Pb2As3O6Cl (Pnma): theory against experiment

Volume. Calculations give 17.53 Å³/atom with r²SCAN+rVV10. In the lab it is 17.87 Å³/atom (diffraction).